At the PET-MAD-S 1.6 (machine-learned potential) level, CaHe2TiF6 (space group Fm-3m) shows a longitudinal speed of sound in a polycrystal of 6.091 km/s, a transverse speed of sound in a polycrystal of 3.258 km/s and an elastic Debye temperature of 446.1 K.

At the DFT-PBEsol level, ordered AlSe0.5S0.5 (space group P2/m) shows an elastic Debye temperature of 255.6 K.

According to PBEsol+DMFT, W3RuO8 (space group Immm) has a largest lasting moment of a d shell in the paramagnet of 0.077 μB, a largest instantaneous moment of a d shell of 1.252 μB and a mass enhancement of the quasiparticles of 1.024.

According to MACE-MPA-0+D3(BJ) (machine-learned potential), CdZnOS (space group Cc) has a transverse speed of sound in a polycrystal of 2.065 km/s and an elastic Debye temperature of 267.2 K.

At the DFT-PBEsol level, Ru2BaGeP (space group I4mm) shows a resistivity times mean free path, ρλ (in the basal plane) of 25.10 10⁻¹⁶ Ω m², a resistivity times mean free path, ρλ (along c) of 13.50 10⁻¹⁶ Ω m², a Poisson's ratio (Hill average) of 0.230, a longitudinal speed of sound in a polycrystal of 4.465 km/s, a transverse speed of sound in a polycrystal of 2.646 km/s and an elastic Debye temperature of 323.4 K.

According to PET-OMat-S+D3(BJ) (machine-learned potential), Y2S2BrI (space group Pmm2) (on the lattice of Sc2S2BrI) has a lowest optical phonon at the zone centre (negative if imaginary) of 30.83 cm⁻¹.

According to r2SCAN+rVV10, CrCu2S4 (space group P-42m) has a volume of 19.8 Å³ per atom.

At the SevenNet-0 (machine-learned potential) level, NbS2 (space group P63/mmc) (remark: doubtful: it includes the strain energy of another functional's geometry) shows a formation energy of -0.99 eV per atom. In the lab, NbS2 (phase not stated) shows a formation enthalpy of -356 kJ/mol (298.15 K).

According to r2SCANh+SOC, ordered Cs0.6Li0.4Cl (space group Imm2) (in the unit cell of Cs3Li2Br5) has a calculated smallest direct gap of 5.868 eV.

At the SevenNet-l3i5 (machine-learned potential) level, K6O2S (space group P-31m) (remark: without LO-TO splitting) shows a highest zone-center phonon frequency of 281 cm⁻¹.

According to DFT-PBEsol, Sn2Na2O5 (space group C2/m) (remark: without LO-TO splitting) has a highest zone-center phonon frequency of 812 cm⁻¹.

At the DFT-PBEsol level, HgNa2O2 (space group I4/mmm) (uniaxial strain ε = -0.5% along [100]) shows a volume of 15.4 Å³ per atom. When unstrained HgNa2O2 (I4/mmm) is measured, the volume is 15.58 Å³/atom (diffraction).

According to SCAN+rVV10, Al3AuFeMn (space group I4/mmm) (remark: doubtful) has a volume of 13.6 Å³ per atom.

According to DFT-r2SCAN, weberite-type TaLa3O7 has a lowest optical phonon at the zone centre (negative if imaginary) of -31.68 cm⁻¹, a mean electronic relative permittivity of 4.477 and a long-wavelength refractive index (mean over directions) of 2.116.

According to PET-OMAD-S (machine-learned potential), HgZnS2 (space group P3m1) has a shear modulus (Hill average) of 22.08 GPa, a Young's modulus (Hill average) of 59.49 GPa, an elastic constant C11 of 89.39 GPa, an elastic constant C12 of 49.95 GPa, an elastic constant C13 of 46.77 GPa and an elastic constant C33 of 123.2 GPa.

At the GW (G₀W₀@HSE06) level, Al3Rh2IrRu3Ti3 (space group Imm2) shows a calculated band gap of 0.60 eV.

At the DFT-HSE06 level, CdZn2SeTe2 (space group P2) (+1.2% uniaxial strain along [010]) shows a longest distance from Te to its first shell of neighbours of 2.851 Å and a mean transverse strain of -0.404 %.

According to DFT-PBEsol, Ba4Au (space group Pm-3m) (remark: doubtful) has an electron-phonon coupling constant λ of 0.133 and an electrons' mean free path at 300 K of 11.47 nm.

According to DFT-HSE06, InAgGeSe4 (space group I-4) (uniaxial strain ε = +1% along [001]) has a lattice constant a of 5.839 Å, a lattice constant c of 11.12 Å, a density of 5.355 g/cm³, a mean distance to the nearest neighbour of 2.454 Å, a shortest distance from Se to its first shell of neighbours of 2.376 Å and a longest distance from Se to its first shell of neighbours of 2.680 Å.

At the DFT-PBEsol level, ordered NaIn0.5Ga0.5Se2 (space group I-4) (pressurized to 1 GPa) (remark: doubtful: it relaxed to a cell whose proportions differ from the given one's by over 8%) shows a volume of 26.7 Å³ per atom.

According to DFT-r2SCAN, Rh2Mn2YLaP4 (space group C222) has a lowest optical phonon at the zone centre (negative if imaginary) of 79.19 cm⁻¹.

At the DFT-r2SCAN level, ordered Sc0.8Al0.2N (space group Immm) shows a formation energy of -1.97 eV per atom.

At the DFT-HSE06 level, Mo3Ti5 (space group P4/mmm) (remark: doubtful: it includes the strain energy of another functional's geometry) shows a formation energy of 0.00 eV per atom.

According to MS1, AgAu (space group C2/m) has a density of states within about 0.4 eV of the Fermi level of 0.251 states/eV per atom.

According to r2SCAN+D3(BJ), CuAgHgI4 (space group I-4) has a volume of 34.4 Å³ per atom.

According to GW (G₀W₀@LDA), NOF (space group P212121) (at 1.5 GPa) (remark: doubtful: the cells may differ in a second way, such as a distortion that only some of them made, so their differences needn't come from the stated change) has a calculated smallest direct gap of 5.025 eV.

According to DFT (LDA), IrPTe (space group Pca21) (remark: doubtful: it includes the strain energy of another functional's geometry) has a formation energy of -0.56 eV per atom.

According to TM, In6Cd3SrO12Te (space group R3m) has a formation energy of -1.36 eV per atom.

According to rVV10, SnTi2SSe5 (space group P3m1) has a density of states within about 0.2 eV of the Fermi level of 0.281 states/eV per atom, a shear modulus (Hill average) of 19.05 GPa, a Young's modulus (Hill average) of 48.64 GPa, an elastic constant C11 of 105.3 GPa, an elastic constant C12 of 28.17 GPa and an elastic constant C13 of 15.88 GPa.

According to DFT-PBEsol, Hf4Ta2Nb2SiGe3 (space group C2) (remark: doubtful: it relaxed to a cell whose proportions differ from the given one's by over 8%) has a formation energy of -0.67 eV per atom.

According to HSE06+BSE, Na3TeF (space group Pm-3m) (+3.6% uniaxial strain along [111]) has a refractive index at 589 nm with excitons of 2.422.

At the evGW@r2SCAN level, LiHgBiF6 (space group P3) shows a calculated smallest direct gap of 7.256 eV.